Pb2SnTiO6 (P4mm), started as Cm / MACE-MPA-0 (machine-learned potential) / volume: 14 Å³ per atom
C2SiTi (P3m1), +1% biaxial strain in the (0001) plane / DFT (LDA) / strain normal to the (0001) plane: -0.618 %
Ni (Fm-3m) / DFT-PBEsol / elastic constant C12: 191.3 GPa / elastic constant C44: 153.1 GPa / largest spin moment on one atom: 0.701 μB; vs expt.: C12 147.3 GPa (cubic, single crystal, 298 K), C44 125 GPa (fcc), ordered moment 0.62 μB (for Ni, neutron scattering)
Al5B3N8 (Pm) / SevenNet-0 (machine-learned potential) / lowest optical phonon at the zone centre (negative if imaginary): 139.6 cm⁻¹
Sn3S2Se4 (P-3m1), P-3m1 order with 17% unlike pairs / r²SCAN+D3(BJ) / energy relative to the P3m1 order: 0.162 meV/atom
Cu6Ir3Pt (P-6m2) / PW91 / density of states within about 0.2 eV of the Fermi level: 0.924 states/eV per atom
MoS2, free-standing 2D crystal / DFT-r2SCAN (remark: without LO-TO splitting) / highest zone-center phonon: 468 cm⁻¹
Ba3O9SnTi2 (Amm2), +2.4% uniaxial strain along [001], other dimensions held / DFT-PBE / theoretical smallest direct gap: 2.630 eV
MnFePd3Ni3 (P2/m) / DFT-PBEsol / volume: 13 Å³ per atom
Mg3O8Zn5 (Cm) / DFT (LDA) / electron effective mass: 0.22 electron masses
MoS2Se2Ta (P-6m2), +1.5% biaxial strain in the (0001) plane / DFT (LDA) (remark: doubtful: the average over energy may be far from the value at the Fermi level itself, and can even change the other way) / density of states within about 0.2 eV of the Fermi level: 0.437 states/eV per atom
GeSiSn2 (Pm), -2% uniaxial strain along [001] / DFT-PBEsol / energy relative to the unstrained cell: 3.760 meV/atom / uniaxial stress, positive in tension: -2.156 GPa
BaCl2F2Sr (Imma), -0.75% uniaxial strain along [001] / HSE06@PBE / theoretical band gap: 7.1 eV
BeS2Zn (P3m1) / DFT-PBEsol / elastic constant C13: 45.95 GPa / elastic constant C33: 191.0 GPa / elastic constant C44: 37.87 GPa / Poisson's ratio (Hill average): 0.279 / longitudinal speed of sound in a polycrystal: 6.477 km/s / transverse speed of sound in a polycrystal: 3.589 km/s
S8Sn2TiZr, free-standing 2D crystal / DFT-PBEsol / electron affinity: 5.8 eV
wurtzite InSb (P63mc), +0.75% shear strain between [0001] and [11-20] / DFT-PBEsol (remark: without LO-TO splitting) / highest zone-center phonon: 175 cm⁻¹; vs expt.: unstrained InSb (zincblende, F-43m): highest zone-centre phonon 179.6 cm⁻¹ (300 K, polarized micro-Raman)
rutile WO2 (P42/mnm), at 2.5 GPa / DFT-PBEsol / density of states within about 0.2 eV of the Fermi level: 0.250 states/eV per atom
GeSbScTe4 (I-4m2) / BLYP (remark: doubtful: it includes the strain energy of another functional's geometry) / formation energy: -0.3 eV per atom
AgAlSSe (R3m) / PET-MAD-S 1.6 (machine-learned potential) / volume: 23 Å³ per atom
AsCdClPb (P3m1) / vdW-DF-cx / density of states within about 0.2 eV of the Fermi level: 0.227 states/eV per atom
AlN2Ru (R-3m) / PET-MAD-S 1.6 (machine-learned potential) / elastic constant C44: 180.8 GPa / Poisson's ratio (Hill average): 0.394
Ge2SeCTe5 (P3m1) / DFT-r2SCAN / theoretical band gap: 0.0 eV
AgSbO2 (C2/m) / DFT-PBEsol / formation energy: -0.9 eV per atom
CoNi2RuSi8 (R-3m), +3.6% biaxial strain in the (11-20) plane / GFN1-xTB (tight binding) / energy relative to the unstrained cell: 13.84 meV/atom / mean in-plane stress, positive in tension: 3.725 GPa
CaPb3 (Pm-3m) / DFT-PBE / volume: 31 Å³ per atom; vs expt.: volume 29.25 Å³/atom (diffraction)
NNaSn (P63mc), -3% uniaxial strain along [0001] / revPBE / volume: 18 Å³ per atom; vs expt.: unstrained NNaSn (P63mc): volume 17.44 Å³/atom (220 K, diffraction)
As5Ga6P (P3m1) / SevenNet-l3i5 (machine-learned potential) / formation energy: -0.4 eV per atom
Al3IrNiPt (P4mm) / DFT-PBEsol / volume: 13 Å³ per atom
β-CSi / DFT-PBE / shear modulus (Hill average): 192.7 GPa / Young's modulus (Hill average): 443.8 GPa / elastic constant C11: 390.6 GPa / elastic constant C12: 123.3 GPa / elastic constant C44: 246.2 GPa; vs expt.: shear modulus 168 GPa (β, ZnS type), Young's modulus 470 GPa (sphalerite), C11 390 GPa (cubic), C12 146 GPa (β (zincblende)), C44 236 GPa
CdSeTeZn (P3m1), +1.6% uniaxial strain along [11-20] / DFT-PBEsol (remark: without LO-TO splitting) / highest zone-center phonon: 203 cm⁻¹
O6ScV2Y (P-3m1), spins alternating (0001) planes / DFT-PBE / density of states within about 0.2 eV of the Fermi level: 0.301 states/eV per atom / largest spin moment on one atom: 1.478 μB / energy relative to the ferromagnetic start: -1.78 meV per V atom
W2O3S3 (Cmm2), at 4 GPa / DFT-PBE / density of states within about 0.2 eV of the Fermi level: 0.148 states/eV per atom